Simulation summary

compound & symmetry & system & measured & method & result \\
\hline
beta-Y2Si2O7 & C2/m & Mn substituting for Si, 1 in 6 & - & PBEsol+SOC & net spin moment of the cell 2.998 μB; largest spin moment on one atom 2.486 μB; largest orbital moment on one atom, in size 0.054 μB \\
Li2In2SiS6 & Cc, monoclinic & - & band gap 3.61 eV (powder) & DFT (PBEsol) & calculated widest gap near the Fermi level 2.095 eV; calculated gap between filled and empty levels 2.095 eV \\